{"formula": "Li2Mg3Si2", "sg": "R3m", "xc": "HSE06", "calculated least direct gap [eV]": 1.16}
{"formula": "LiTiMnH6", "sg": "F-43m", "xc": "PBEsol", "net moment [μB per atom]": 0.00}
{"formula": "Ba3Sn2O5(OH)4", "sg": "C2", "xc": "r²SCAN+rVV10", "shear modulus [GPa]": 62, "Young's modulus [GPa]": 156}
{"formula": "FeB2O4", "sg": "P21/c", "xc": "r²SCAN+U", "volume [Å³ per atom]": 8.1}
{"formula": "(C4H4N2)(C2Cl2)", "sg": "Pmmm", "xc": "r²SCAN+D4", "density [g/cm³]": 0.86}
{"formula": "MnHfO3", "sg": "R-3", "xc": "PBE", "energy of formation [eV per atom]": -2.54}
{"formula": "Tl2SnS3", "sg": "Cmcm", "xc": "r2SCAN", "density [g/cm³]": 6.10, "energy above competing phases [meV/atom]": 3, "cohesive energy [eV/atom]": 3.22, "experimental value": "Tl2SnS3 (monoclinic, C2/m): density = 6.34 g/cm³"}
{"formula": "LaTaSiO6", "sg": "P-1", "case": "no spin", "xc": "PBE", "volume [Å³ per atom]": 13.5}
{"formula": "antifluorite K2ReCl6", "sg": "Fm-3m", "xc": "r²SCAN+rVV10", "calculated band gap [eV]": 1.64}
{"formula": "Rb2Li3AlO4", "sg": "Ibam", "xc": "r2SCAN", "density [g/cm³]": 3.55, "energy above competing phases [meV/atom]": -29, "cohesive energy [eV/atom]": 4.34}
{"formula": "CrO(OH)", "sg": "Pnma", "xc": "r²SCAN+U", "calculated band gap [eV]": 2.48, "experimental value": "CrO(OH) (phase not stated): optical gap = 3.0 eV (n-type inner layer of passive film on Cr, pH 8.5 buffer, photocurrent spectroscopy)"}
{"formula": "Li3MnFe2F12", "sg": "I41md", "xc": "a study of an altermagnet's splitting in HSE06 (with r²SCAN+U's k-mesh correction)", "remark": "from a coarse k-mesh", "mean altermagnetic splitting in HSE06 [eV]": 0.203}
{"formula": "W2O5", "sg": "C2/c", "xc": "r²SCAN+U", "volume [Å³ per atom]": 11.8}
{"formula": "TiCuGeAs", "sg": "P4/nmm", "xc": "PBE", "volume [Å³ per atom]": 15.4}
{"formula": "HgPt2I6", "sg": "P-1", "xc": "r²SCAN+rVV10", "volume [Å³ per atom]": 35.1}
{"formula": "K2FeO4", "sg": "Pnma", "xc": "r2SCAN", "net moment [μB per atom]": 0.00}
{"formula": "MnFe2O4", "sg": "Imma", "xc": "r²SCAN+U", "density [g/cm³]": 4.99, "energy above competing phases [meV/atom]": 30, "experimental value": "MnFe2O4 (jacobsite, Fd-3m): density = 5.1 g/cm³"}
{"formula": "NaAuF4", "sg": "P42/m", "xc": "r2SCAN", "volume [Å³ per atom]": 17.4, "experimental value": "NaAuF4 (I4/mcm): volume = 13.90 Å³/atom (diffraction)"}
{"formula": "TlLaHf2S6", "sg": "Pmc21", "xc": "r²SCAN+rVV10", "density [g/cm³]": 6.39, "cohesive energy [eV/atom]": 5.62}
{"formula": "RbCuSc2Te4", "sg": "Cmcm", "xc": "PBE", "energy of formation [eV per atom]": -0.98}
{"formula": "Li2MgBi", "sg": "F-43m", "xc": "r2SCAN", "density [g/cm³]": 4.61, "energy above competing phases [meV/atom]": 217, "cohesive energy [eV/atom]": 2.09, "states at Fermi level [per eV per atom]": 0.29}
{"formula": "TmTa3O6", "sg": "P-62m", "xc": "PBE", "remark": "4f moments left out", "net moment [μB per atom]": 0.00}
{"formula": "Cs2LiLuSb2", "sg": "P-4m2", "xc": "HSE06", "calculated band gap [eV]": 1.91}
{"formula": "MnPd2F6", "sg": "Aea2", "xc": "r²SCAN+U", "energy of formation [eV per atom]": -1.92}